Simulation summary

Calculations on trigonal GeIn₄STe₆ [P3̄m1, no. 164] (under biaxial strain of -1% in the (0001) plane) with r2SCAN+rVV10 yield a calculated band gap of 0.00 eV.
With LC-ωPBE, we obtain for monoclinic RhTeCl [C2/m, no. 12] a calculated band gap of 6.20 eV. Measurements on it find a band gap of 0.7 eV (295 K, transmission EELS excitation onset).
With r2SCAN, we obtain for cubic BaNi₄InO₇ [F4̄3m, no. 216] (FM configuration) a calculated band gap of 0.00 eV.
Calculations on hexagonal zinc selenide [P6₃mc, no. 186] with HISS yield a calculated band gap of 2.96 eV. As measured, ZnSe (cubic, F-43m) has a band gap of 2.8 eV.
With LDA, we obtain for orthorhombic Ga₂TaBiO₈ [Cmmm, no. 65] (at 6 gigapascals) a calculated band gap of 0.38 eV.
Calculations on monoclinic BaSbAs₂ [C2/m, no. 12] with SG4 yield a calculated band gap of 0.00 eV.
With MS-B86bl, we obtain for TiVS4 [P-3m1] (on the lattice of HfVS4) a calculated band gap of 0.00 eV.
Calculations on triclinic C₄H₆N₂O₄ [P1̄, no. 2] (at 2 gigapascals) with TASK yield a calculated band gap of 3.70 eV.
With HSE06, we obtain for orthorhombic HfTe₃Se [Ama2, no. 40] a calculated band gap of 0.00 eV.
With r2SCAN+rVV10, we obtain for orthorhombic CdInBr₃ [Pnma, no. 62] a calculated band gap of 2.43 eV.
Calculations on monoclinic Ag₂ZnSiSe₂Te₂ [C2, no. 5] with PBEsol+U yield a calculated band gap of 0.30 eV.
Calculations on anticotunnite magnesium silicide (+0.8% uniaxial strain parallel to [001]) with BEEF-vdW yield a calculated band gap of 0.00 eV. Experimentally, unstrained Mg2Si (antifluorite, Fm-3m) has a band gap of 0.77 eV (0 K).